Computed values

When AlB2GaN4 in #160 (+1% biaxial strain parallel to (0001)) is calculated with HSE06 hybrid DFT, the theoretical Eg (direct) is 5.052 eV.
We ran LC-ωPBE on Ag3F7Hf in #8 and found that its theoretical Eg (direct) is 9.662 eV.
When Cl6CsInK2 in #146 (-1% biaxial strain parallel to (0001)) is calculated with AM05, the theoretical Eg (direct) is 3.915 eV.
When CuAu-ordered AlAs2Ga (-0.75% biaxial strain parallel to (100)) is calculated with DD-r2SCANH, the theoretical Eg (direct) is 1.971 eV.
When CsLi2RbTe2 in #99 (in the CsRbLi2Se2 lattice) is calculated with PBE0, the theoretical Eg (direct) is 3.601 eV.
When B2O6PbSi in #148 (in the PbB2GeO6 lattice) is calculated with HSE06 hybrid DFT, the theoretical Eg (direct) is 5.885 eV.
When Br6CdInRb in #149 is calculated with HSE06 hybrid DFT, the theoretical Eg (direct) is 3.876 eV.
We ran HSE06 hybrid DFT on InAl4P3As2 in I-4m2 (on the lattice of InGa4P3As2) and found that its theoretical Eg (direct) is 1.897 eV.
When CdF6Pb in #148 is calculated with HSE06 hybrid DFT, the theoretical Eg (direct) is 3.858 eV.
We ran HSE06 hybrid DFT on BiKO2 in #15 and found that its theoretical Eg (direct) is 2.656 eV.
When CaO6SiTe in #188 (under uniaxial strain of +4.5% in the [0001] direction) is calculated with HLE16, the theoretical Eg (direct) is 3.913 eV.
When 4H-CSi in #186 (-0.5% biaxial strain parallel to (11-20)) is calculated with PBEsol+D3, the theoretical Eg (direct) is 3.251 eV. Experimentally, unstrained CSi (cubic, F-43m) has a smallest direct gap of 6.0 eV (300 K).
When ClF2La in #166 is calculated with rVV10, the theoretical Eg (direct) is 4.410 eV.
When YSc3Ga2N6 in P2/m is calculated with HISS, the theoretical Eg (direct) is 2.259 eV.
When CdO3Sr2 in #139 (under an applied pressure of 16 GPa) is calculated with HSE06 hybrid DFT, the theoretical Eg (direct) is 3.832 eV.
We ran HSE06 hybrid DFT on Hg3MgS2Te2 in #38 and found that its theoretical Eg (direct) is 0.532 eV.
We ran AK13 on GeSi5 in #119 (under uniaxial strain of -0.8% in the [001] direction) and found that its theoretical Eg (direct) is 1.395 eV.
When zinc-blende CdSe in F-43m (-0.8% uniaxial strain along [111]) is calculated with HSE06 hybrid DFT, the theoretical Eg (direct) is 1.484 eV. In experiments on unstrained CdSe (zincblende, F-43m), the band gap is 1.7 eV (300 K).
When AlAsHNa in #186 (under an applied pressure of 3 GPa) is calculated with r2SCAN meta-GGA, the theoretical Eg (direct) is 3.200 eV.
When arsenopyrite AsFeS (under an applied pressure of 4.5 GPa) is calculated with TPSSh, the theoretical Eg (direct) is 1.556 eV. When AsFeS (P21/c) at ambient pressure is measured, the band gap is 0.78 eV.
When HgO6V2 in #38 is calculated with HSE06 hybrid DFT, the theoretical Eg (direct) is 2.845 eV.
When Mg7S2Se3Te2 in #160 (+2% equibiaxial strain in (0001), other strain components zero) is calculated with HSE06 hybrid DFT, the theoretical Eg (direct) is 2.251 eV.
When S2Sn in #122 is calculated with DD-r2SCANH, the theoretical Eg (direct) is 3.478 eV. Experiment gives S2Sn (P-3m1) a smallest direct gap of 2.88 eV (optical measurement).
When S2Zr in #166 (-3% biaxial strain parallel to (0001)) is calculated with SG4, the theoretical Eg (direct) is 1.577 eV.